Calculations on cubic perovskite cesium cadmium bromide (Pm-3m, no. 221) with HSE06 yield a theoretical Eg (direct) of 2.42 eV, a theoretical band gap including spin-orbit coupling of 1.82 eV and a theoretical direct band gap with SOC of 2.22 eV. Measurements on CsCdBr3 (P63/mmc) find an optical gap of 4.1 eV (experimental value quoted from earlier work).

With r2SCAN, we obtain for monoclinic Cu2Pd8Zr (C2/m, no. 12) a reflectivity at 450 nm of 56 %, a reflectivity at 550 nm of 61 %, a reflectivity at 633 nm of 65 % and a reflectivity at 650 nm of 65 %.

With HSE06, we obtain for orthorhombic Tm3O4Cl (Cmcm, no. 63) (remark: 4f levels left out) a theoretical electronic band gap of 5.74 eV.

Calculations on orthorhombic OsK2NCl5 (Pnma, no. 62) with r2SCAN yield a first-neighbor distance r(Os–N) of 1.63 Å, a first-neighbor distance r(Os–Cl) of 2.37 Å and a first-neighbor distance r(K–Cl) of 3.20 Å.

With r2SCAN, we obtain for tetragonal ordered Ba0.5Ca0.5RuGe (P4mm, no. 99) a second-order elastic constant C11 of 137 GPa, a second-order elastic constant C12 of 41.7 GPa, a second-order elastic constant C13 of 25.8 GPa, a second-order elastic constant C33 of 33.1 GPa, a second-order elastic constant C44 of 19.7 GPa and a second-order elastic constant C66 of 65.0 GPa.

Calculations on tetragonal Ag4BaSb3 (P4/mmm, no. 123) with r2SCAN+rVV10 yield a mass per unit volume of 7.61 g cm⁻³.

With r2SCAN, we obtain for cubic WTi (Fd-3m, no. 227) a 3d-projected local density of states at the Fermi level per eV per titanium atom of 1.63 and a 5d-projected local density of states at the Fermi level per eV per tungsten atom of 0.73.

With r2SCAN, we obtain for perovskite CuSeO3 (Pnma) an average volume of copper atoms by Bader partitioning of 10.0 Å^3, an average volume of selenium atoms by Bader partitioning of 12.6 Å^3 and an average volume of oxygen atoms by Bader partitioning of 12.1 Å^3.

With r2SCAN+U shifted to the HSE06 gap, we obtain for orthorhombic VCrZnO4 (Imma, no. 74) a refractive index at 589 nm for light polarized along a of 2.14, a refractive index at 589 nm for light polarized along b of 2.33 and a nc(589 nm) of 2.11.

Calculations on orthorhombic VMnTlS3 (Cmcm, no. 63) with r2SCAN yield a distance to the convex hull of 69 meV per atom, an E_coh per atom of 4.08 eV per atom, a mass per unit volume of 5.33 g cm⁻³ and a spin-orbit-corrected formation energy per atom of -0.915 eV per atom.

With r2SCAN, we obtain for Sr2Pd12Ge7 (P-6) a first-neighbor distance r(Pd–Ge) of 2.42 Å and a first-neighbor distance r(Sr–Ge) of 3.18 Å.

With r2SCAN, we obtain for tetragonal Al4ZnRh (I4_1/amd, no. 141) a cell volume per atom of 17.0 A^3/atom.